Simulation summary

According to r2SCAN+rVV10, Ge2N3H [Cmc2_1] has an atomic volume of 11 Å³ per atom. At the r2SCAN+rVV10 level, NiTeO4 [Cmmm] shows a ρ of 6.43 g cm⁻³, a decomposition energy ΔEd (compound minus competing phases) of 22 meV atom⁻¹ and a cohesive energy of 4.30 eV/atom. According to r2SCAN+rVV10, bismuth tellurobromide [Pnma] (remark: without LO-TO splitting) has an ω_max(Γ) of 152 cm^-1. When BiTeBr (ambient-pressure layered phase, BiTeI type, P3m1) is measured, the highest zone-centre phonon is 152 cm⁻¹ (single crystal, 300 K, Raman spectroscopy). At the DFT-r2SCAN level, YP2O6F [Cmcm] shows a static dielectric constant κ of 7. According to DFT-HSE06, LiYSn [P6_3mc] has a magnetic moment of 0.0 μB/atom. According to r2SCAN+rVV10, sodium metaphosphate [P2_1] has a theoretical Eg of 5.9 eV. According to PBEsol, at 300 K with vibrations, KAu2Si2 [I4/mmm] has a V(300 K) from PBEsol including phonons of 20.09 Å³ per atom. At the r2SCAN+rVV10 level, RaBaZnN2 [P4/mmm] shows a ρ of 6.57 g cm⁻³, a decomposition energy ΔEd (compound minus competing phases) of 7 meV atom⁻¹ and a cohesive energy of 3.61 eV/atom. At the r2SCAN+rVV10 level, NaSnN [P6_3mc] shows an electron density-of-states effective mass of 0.22 m0, a smallest principal value of the conduction-band effective mass tensor of 0.22 m0, an electron effective mass in the heaviest direction of 0.24 m0, an energy separation to the next conduction band at the CBM of 1.49 eV, a DOS effective mass md* for holes of 6.94 m0 and a hole effective mass in the lightest direction of 0.52 m0. At the DFT-r2SCAN level, Ti2BSb [P6_3/mmc] shows an atomic volume of 16 Å³ per atom. At the DFT-r2SCAN level, SbAsTe3 [P-3m1] shows a maximum eigenvalue of the hole effective-mass tensor of 0.44 m0, a vertical energy spacing from the valence band edge to the next band below of 0.68 eV, a minimum energy separation to the next conduction band for states near the CBM of 0.17 eV, a closest approach in energy of the top valence band to the next lower band around the VBM of 0.28 eV and a r2SCAN conduction-band Nv*K* of 12.1. At the DFT-r2SCAN level, Li3HgCd2Sb3 [I-4m2] shows an E_f of -0.4 eV/atom. At the DFT-HSE06 level, Sr2HgS3 [C2/m] shows a theoretical direct band gap of 3.80 eV, a ρ of 4.39 g cm⁻³ and a decomposition energy ΔEd (compound minus competing phases) of 39 meV atom⁻¹. According to DFT-r2SCAN, FeNiSb2 [P-3m1] has a largest site-resolved magnetic moment of 2.63 μ_B, a magnetization of 0.00 T, a Fermi-level spin polarization magnitude of 0.0 % and an energy advantage of parallel spin alignment over the best alternative arrangement of -44 meV per magnetic atom. According to HSE06+D3, Sr6Pb2TeBr14 [Cm] has an E_f of -2.0 eV/atom. At the DFT-PBEsol level, YIrC2 [Amm2] shows an e-ph-limited resistivity at 300 K, minimised over current direction of 20.34 micro-ohm cm, a ratio of the largest to the smallest principal resistivity of 3.32, a phonon-limited electrical resistivity at 77 K from the Ziman formula of 4.68 micro-ohm cm, a phonon-limited TCR at 300 K of 0.41 % per K, a Drude relaxation time at 300 K of 12.8 fs and a plasma frequency (PBEsol) of 3.25 eV. According to DFT-PBEsol, Cs4C29 [P2/m] (wavelength: 633, thickness: 10) has a minimum principal-axis plasma energy ħω_p,min of 0.67 eV, an intermediate principal plasma energy normalized to the largest of 0.91, a transparency bandwidth above the lowest plasmon energy of 0.00 eV, a reflectivity at 633 nm of 15 %, a −ε1/ε2 at 633 nm of 0.00 and a CIELAB lightness of 36. At the r2SCAN+rVV10 level, HgBr2 [P-3m1] shows an atomic volume of 29 Å³ per atom. In the lab, HgBr2 (Cmc21) shows a volume of 32.73 Å³/atom (diffraction). At the r2SCAN+rVV10 level, Ba2AuSb2Cl [Pm] shows an atomic volume of 32 Å³ per atom. At the a calculation of effective masses (r2SCAN on HSE06's structure, without spin-orbit coupling) level, NaCuZrSe3 [Pnma] shows a hole effective mass in the lightest direction of 0.36 m0, a vertical energy spacing from the valence band edge to the next band below of 0.02 eV, a minimum energy separation to the next conduction band for states near the CBM of 0.00 eV, a closest approach in energy of the top valence band to the next lower band around the VBM of 0.00 eV, a magnitude of the exchange splitting of the conduction band edge of 0.00 eV and a depth of the highest opposite-spin valence state below the valence band maximum of 0.00 eV. At the PBEsol, Reuss's bound at 300 K level, CaAlAcO4 [I4mm] shows a Reuss lower bound on the bulk modulus at T = 300 K from GGA-PBEsol of 147 GPa. According to r2SCAN+rVV10, K2AgNbO4 [Amm2] has an atomic volume of 16 Å³ per atom. According to r2SCAN+rVV10, averaged at 300 K, AgAlS2 [P3m1] has an average hole effective mass of 0.92 m0. At the DFT-r2SCAN level, LuAcS3 [Pnma] shows an E_f of -2.4 eV/atom. At the linear response in PBEsol level, MoReAl2Ge2 [P4mm] shows an electron-phonon coupling strength of 0.21. At the DFT-r2SCAN level, MgHfZr [Cmcm] shows an atomic volume of 22 Å³ per atom. At the DFT-r2SCAN level, Li6Ir7Al16 [Fm-3m] shows an energy width of the hyperbolic regime of 0.00 eV, a C* (CIE L*C*h) of 24, a CIELAB lightness of 74, a CIE a* of 4, a colour coordinate b* of 24 and a minimum principal-axis plasma energy ħω_p,min of 3.25 eV. At the DFT-r2SCAN level, TbNi2Ge2 [I4/mmm] (remark: 4f moments left out) shows a magnetic moment of 0.0 μB/atom. At the DFT-r2SCAN level, Bi2HgTe3 [P-3m1] shows a magnetic moment of 0.0 μB/atom. According to DFT-r2SCAN, TiPd3 [I4/mmm] has a room-temperature resistivity of 14 micro-ohm cm. At the r2SCAN+rVV10 level, Rb2Hg2PdBr8 [C2/m] shows a magnetic moment of 0.0 μB/atom. At the r2SCAN+rVV10 level, ordered HfTe0.5Se0.5 [P4mm] shows a theoretical Eg of 0.0 eV.